{"compound": "galena (lead monosulfide)", "space_group": "#225", "system": "+1% biaxial strain in the (001) plane", "experiment": "unstrained PbS (Fm-3m): highest zone-centre phonon 65 cm⁻¹ (at 300 K)", "method": "PBEsol", "remark": "without LO-TO splitting", "highest phonon wavenumber at q = 0 (without LO–TO splitting) [cm^-1]": 76}